Calculated properties

Zn3S2Te [I-4m2]
functional: DFT-LDA
lowest optical phonon at the zone centre (negative if imaginary): 50.93 cm⁻¹

ThPt2Ge2 [P4/nmm], +2% biaxial strain in the (001) plane
functional: r2SCAN meta-GGA
lattice constant a: 4.476 Å
lattice constant c: 9.671 Å
density: 13.15 g/cm³
mean distance to the nearest neighbour: 2.648 Å
shortest distance from Pt to its first shell of neighbours: 2.455 Å
longest distance from Pt to its first shell of neighbours: 2.565 Å

rhombohedral AsS3Tl3 [R3m], 1 GPa
functional: DFT (PBEsol)
lattice constant a: 9.338 Å
lattice constant c: 6.882 Å
density: 7.517 g/cm³
mean distance to the nearest neighbour: 2.579 Å
shortest distance from Tl to its first shell of neighbours: 2.994 Å
longest distance from Tl to its first shell of neighbours: 2.998 Å
measured: AsS3Tl3 (R3m) at ambient pressure: a = 9.57, c = 6.991 Å (diffraction); AsS3Tl3 (ellisite, R3m) at ambient pressure: density = 7.04 g/cm³ (X-ray density, X-ray diffraction)

monoclinic LaP4Sr2Ta [C2/m]
functional: DFT (PBEsol)
density of states within about 0.2 eV of the Fermi level: 0.208 states/eV per atom